Calculated properties

r2SCAN+rVV10 predicts that scandium hafnium antimonide (ScHfSb) (space group No. 139) has a shear modulus of 47 GPa and a Young's modulus of elasticity of 121 GPa. r2SCAN gives Fe4RhAl2 (space group R-3m) a shear modulus of 78 GPa and a Young's modulus of elasticity of 201 GPa. r2SCAN predicts that the (110) facet of Y11Ir4Tl9 intermetallic (space group No. 65) has an electron work function of 3.33 eV. r2SCAN gives GdSb2O4I (space group No. 123) a shear modulus of 42 GPa and a Young's modulus of elasticity of 105 GPa. HSE06 gives copper niobium oxide (CuNb3O8) (space group No. 14) a theoretical electronic band gap of 1.78 eV. Experiment gives it a band gap of 1.27 eV (powder, optical absorption edge). the study of doping limits (r2SCAN, against HSE06's band edges) predicts that ordered GaAs0.875P0.125 (space group No. 216) has an n-type dopability limit below the conduction-band minimum (CBM) of -0.23 eV and a p-type Fermi level limit above E_v of -0.79 eV. r2SCAN+rVV10 gives TaTeS (space group No. 11) a ΔE_f of -0.79 eV per atom. r2SCAN+rVV10 gives the (041) facet of scandium indium antimonide (ScIn15Sb16) (space group No. 8) a surface formation energy of 0.48 J m-2. r2SCAN gives gallium aluminum antimonide (Ga2AlSb3) (space group No. 119) an incompressibility of 54 GPa. r2SCAN+rVV10 gives Ba2NbN3 (space group C2/c) a theoretical electronic band gap of 2.26 eV. r2SCAN gives LaLuIr4 intermetallic (space group No. 216) a transport spin polarization (negative if minority spins dominate) of 0.00 %, a minimum plasma frequency over all directions of 2.20 eV, an ω_p (maximum over directions) of 2.20 eV, a bulk resistivity times mean free path, ρ_0λ of 31.0 10⁻¹⁶ Ω m², a ρλ along the best axis of 31.0 10⁻¹⁶ Ω m² and a product of bulk resistivity and mean free path along the least favourable axis of 31.0 10⁻¹⁶ Ω m². r2SCAN predicts that HgZn4TeSe4 (space group Imm2) has a net magnetization of 0.00 μB per atom.